Computed values

| formula | space group | system | functional | remark | calculated bandgap energy [eV] | experiment |
|---|---|---|---|---|---|---|
| Sc$_{2}$Rh$_{4}$ZnGe | R-3m | - | HSEsol | - | 0.00 | - |
| RaCaScSbO6 | F-43m | - | RS-DDH | - | 5.90 | - |
| VSn$_{4}$Te$_{10}$ | P-3m1 | uniaxial ε_[11-20] = -3%, ε$_{⊥}$ = 0 | r2SCAN+D3(BJ) | doubtful: it relaxed to a cell whose proportions differ from the given one's by over 8% | 0.00 | - |
| Mg2HgZnS4 | I-42m | - | HSE | - | 2.82 | - |
| KRhCl$_{6}$ | R-3 | - | HSE | doubtful: a missing or small moment may come from starting with too little spin, or none | 0.00 | - |
| Au$_{2}$Bi$_{2}$ZrO$_{4}$Se$_{2}$ | I4/mmm | - | LDA+U | - | 0.28 | - |
| CoPt$_{3}$Ni$_{4}$ | Imm2 | (100)-plane biaxial strain: +2%, cell clamped out of plane | GGA-PBEsol | - | 0.00 | - |
| LiLuPtGe | F-43m | - | HSEsol | - | 1.01 | - |
| In2Al5Sb6As | R3m | - | PBE0-1/3 | - | 1.74 | - |
| Nd$_{2}$MnReGe$_{2}$ | P-4m2 | - | GGA-PBEsol | - | 0.00 | - |
| MnCoCd2 | P4/mmm | - | PBEsol+SOC | - | 0.00 | - |
| Fe$_{2}$Te$_{3}$ | R-3 | - | HSE | - | 0.00 | - |
| Sn$_{2}$SeTe | - | two-dimensional crystal, under an in-plane biaxial strain of +1% | evGW0@r2SCAN | - | 1.86 | - |
| SrZnO2 | R-3m | +2% biaxial strain in the (10-10) plane | HSE | - | 3.70 | SrZnO2 (Pnma): band gap = 3.95 eV (nanostructure, optical absorption edge) |
| ZrSeTe | I212121 | - | B1WC | - | 1.87 | - |
| FePSe$_{4}$ | C2/m | - | PBEsol+SOC | - | 0.00 | - |
| Sc$_{4}$TiCd$_{5}$ | P4/mmm | - | HSE | - | 0.00 | - |
| Nb$_{8}$Re | I4/mmm | at p = 12 GPa | optB88-vdW | - | 0.00 | - |
| coesite (SiO$_{2}$) | - | - | DSH | - | 10.15 | SiO2 (phase not stated): band gap = 9.0 eV (indirect) |
| TaGe2 | P6222 | - | r²SCAN | - | 0.00 | band gap = 0 eV (C40, a metal, no gap) |
| InGa3Te2Se2 | Cm | - | HSE06+D3 | - | 1.02 | - |
| In4Ga3AlSb8 | P-4m2 | - | HSE | - | 0.54 | - |
| ludlockite PbFe$_{4}$As$_{10}$O$_{22}$ | - | - | HISS | not the ground state | 3.19 | - |
| PuNTe | P4/nmm | +3% biaxial strain in the (001) plane | HSE | - | 0.00 | - |
| Mg$_{2}$Sn$_{5}$S$_{5}$Se$_{2}$ | R3m | -1.6% equibiaxial strain in (10-10) | HSE | - | 0.00 | - |
| CsNa2Bi | Pmmn | on the lattice of RbNa2Bi | HSE | - | 0.57 | - |
| BaCaAg$_{2}$As$_{2}$ | P-3m1 | - | BEEF-vdW | - | 0.00 | - |
| Cd3Zn2STe4 | Cm | at 3 GPa | LDA | - | 0.71 | - |
| Ti4CoNiAl5 | Pm | -3% biaxial strain in the (010) plane | HSE | - | 0.00 | - |
| SnZrO3 | Amm2 | -0.5% biaxial strain in the (010) plane | GLLB-SC | - | 3.63 | - |
| Ru$_{5}$Pt$_{2}$Si$_{2}$Ge$_{2}$ | P3m1 | at p = 10 GPa | MS0 | - | 0.00 | - |
| TiNi | P4/nmm | - | GW (G0W0 from PBEsol) | - | 0.00 | TiNi (austenite, Pm-3m): band gap = 0 eV (metallic, no gap) |